Calculated properties

When CuPt2FeO4 [C2/m] (+3% biaxial strain in the (010) plane) is calculated with PET-OMat-S (machine-learned potential), the energy relative to the unstrained structure is 22.15 meV atom⁻¹ and the average in-plane normal stress (+ tensile, − compressive) is 10.08 GPa.
We ran PBE on B2 AgLi (remark: without LO-TO splitting) and found that its ω_max(Γ) is 312 cm⁻¹.
When cubic lutetium dihydride (under biaxial strain of +1% in the (111) plane, other dimensions fixed) is calculated with CHGNet 0.3.0 (machine-learned potential) (remark: without LO-TO splitting), the ω_max(Γ) is 741 cm⁻¹. Experiment gives unstrained LuH2 (Fm-3m) a highest zone-centre phonon of 1200 cm⁻¹ (powder, Raman spectroscopy).
When Zn4CdS4Se [R3m] (uniaxial [11-20] strain of -1.2%) is calculated with Stillinger-Weber (force field), the energy relative to the unstrained structure is 0.857 meV atom⁻¹ and the σ_uniaxial (tensile > 0) is -1.033 GPa.
When the cobalt nickel germanide CoNiGe4 [R-3m] is calculated with SevenNet-l3i5 (machine-learned potential) (remark: without LO-TO splitting), the ω_max(Γ) is 237 cm⁻¹.
When NiAl2 [P-3m1] is calculated with PW91 (remark: doubtful), the average band velocity magnitude at EF is 5.790 10⁵ m/s.
We ran PET-MAD-S 1.6 (machine-learned potential) on ordered AlSb0.25As0.75 [P-43m] ((001) biaxial strain, ε = +1.5%) and found that its energy relative to the unstrained structure is 3.001 meV atom⁻¹ and its average in-plane normal stress (+ tensile, − compressive) is 1.339 GPa.
When NiAs-type CuSn is calculated with PBE, the electronic DOS in a window of about ±0.2 eV centered on the Fermi energy is 0.343 states/eV per atom and the average band velocity magnitude at EF is 11.45 10⁵ m/s.
When ordered WSe0.5Te1.5 [P-3m1] is calculated with r2SCAN (remark: doubtful: it includes the strain energy of another functional's geometry), the E_f is -0.17 eV/atom.
We ran PBE on the thallium aluminum hydride TlAlH4 [I4/mcm] ((001) biaxial strain, ε = +3%) and found that its energy relative to the unstrained structure is 3.697 meV atom⁻¹ and its average in-plane normal stress (+ tensile, − compressive) is 1.589 GPa.
We ran revPBE on BaSrZr2Te6 [P-6m2] (remark: doubtful: it includes the strain energy of another functional's geometry) and found that its E_f is -1.08 eV/atom.
We ran r2SCAN on the niobium manganese silicide Nb5Mn5Si6 [P31m] (6 GPa) and found that its net magnetic moment μ is 0.85 Bohr magnetons per atom.